Simulation summary

Measurements on In5P2As3 (alloy, F-43m) find a band gap of 0.79 eV (film, 77 K, photoluminescence). hybrid DFT (HSE06) gives P-site Si in In₅P₂As₃ (C2) (substitution level 1/6) a theoretical largest gap near EF of 0.622 eV and a theoretical ε(lowest unoccupied) − ε(highest occupied) of 0.000 eV.